| formula | space group | case | theory | remark | result | expt. |
|---|---|---|---|---|---|---|
| MgZn5Se6 (magnesium zinc selenide) | No. 25 | - | GGA-PBEsol | - | low-frequency dielectric constant 9.8 | - |
| La3Mg2Ga | P-3m1 | - | r²SCAN | - | E_f -0.29 eV atom⁻¹ | - |
| SrBiBS4 | No. 12 | (100) plane strained biaxially by -2.4% | r²SCAN | - | E_strain 7.347 meV atom⁻¹; mean in-plane normal stress in the tension-positive convention -2.196 GPa | - |
| Ti4InAl intermetallic | No. 187 | - | GGA-PBEsol | - | electronic density of states near the Fermi level (within about 0.2 eV) 1.173 states/eV per atom; Hill shear modulus 59.34 GPa; Hill Young's modulus EH 152.6 GPa; elastic stiffness c11 205.4 GPa; elastic stiffness c12 112.2 GPa; elastic stiffness c13 51.87 GPa | - |
| BaCaCdTe3 (barium calcium cadmium telluride) | No. 63 | - | TASK | - | electron band mass 0.42 m₀ | - |
| ScPtPd2 | P4/mmm | - | HSE | - | electronic density of states near the Fermi level (within about 0.2 eV) 0.482 states/eV per atom; average vF 4.817 10⁵ m/s; Hill shear modulus 73.61 GPa; Hill Young's modulus EH 193.1 GPa; elastic stiffness c11 235.0 GPa; elastic stiffness c12 151.9 GPa | - |
| Sn2Ge4SiC | No. 42 | +0.8% strain applied along the [001] axis | GFN1-xTB (tight binding) | - | E_strain 0.281 meV atom⁻¹; σ (uniaxial, tension positive) 0.498 GPa | - |
| TlSeS | No. 14 | - | r2SCAN+D3(BJ) | - | electron band mass 0.69 m₀ | - |
| Mn | R-3m | at 15 GPa | SCAN | - | electronic density of states near the Fermi level (within about 0.2 eV) 1.192 states/eV per atom; average vF 3.106 10⁵ m/s | - |
| Ir2RhAl3 intermetallic | No. 65 | - | BLYP | - | E_f -1.01 eV atom⁻¹ | - |
| PbSi2Ge3 | No. 44 | - | r²SCAN | - | density 5.506 g/cm^3; mean nearest-neighbor separation 2.445 angstrom; unit cell dimension a 4.072 angstrom; unit cell dimension b 12.24 angstrom; lattice constant c 5.821 angstrom; ⟨d⟩ from the Pb site to its 4 NNs 2.695 angstrom | - |
| alpha-cristobalite SiO2 | P41212 | - | HSE | - | calculated minimum direct band gap 7.417 eV | SiO2 (P42/mnm): optical gap 8.75 eV (single crystal, 290 K, optical absorption threshold) |
| WRu3Si2 (tungsten ruthenium silicide) | No. 123 | - | optB86b-vdW | - | average volume per atom 13.2 Å^3/atom | - |
| AlMo4 intermetallic | No. 87 | - | r2SCAN+SOC | - | average volume per atom 15.4 Å^3/atom | - |
| CrNi5 intermetallic | No. 216 | - | GGA-PBEsol | not the ground state | average volume per atom 11.0 Å^3/atom | - |
| Ba2AgCuBi2 | P-6m2 | - | MACE-MPA-0 (machine-learned potential) | - | Hill shear modulus 19.99 GPa; Hill Young's modulus EH 49.77 GPa; elastic stiffness c11 69.34 GPa; elastic stiffness c12 26.58 GPa; elastic stiffness c13 18.41 GPa; elastic stiffness c33 40.40 GPa | - |
| CaCdCu | P4/nmm | - | GGA-PBEsol | - | average volume per atom 22.1 Å^3/atom | - |
| MgCdZn2Se2S2 | No. 5 | -2.25% biaxial strain in (001), no Poisson relaxation | HSE | - | minimum optical phonon frequency ω_min at the Γ point (imaginary modes negative) 64.32 cm^-1 | - |
| PrHI2 | No. 194 | - | HSE06+D3(BJ) | - | net spin moment 0.50 μ_B/atom | - |
| Zn4Cu4As3P | No. 107 | - | PET-OMAD-S (machine-learned potential) | without LO-TO splitting | maximum zone-center phonon frequency (no LO-TO splitting) 317 cm^-1 | - |
| Cu2GeS2Se | No. 44 | - | PET-MAD-S 1.6 (machine-learned potential) | without LO-TO splitting | maximum zone-center phonon frequency (no LO-TO splitting) 361 cm^-1 | - |
| TaNbN (tantalum niobium nitride) | No. 129 | - | optPBE-vdW | - | E_f -0.77 eV atom⁻¹ | - |
| RbAu3Ge | R3m | - | HSE | - | ω_max(Γ) of the simulation cell 205.4 cm^-1 | - |
| LiVTe2 | P63/mmc | - | HSE | - | E_f -0.61 eV atom⁻¹ | - |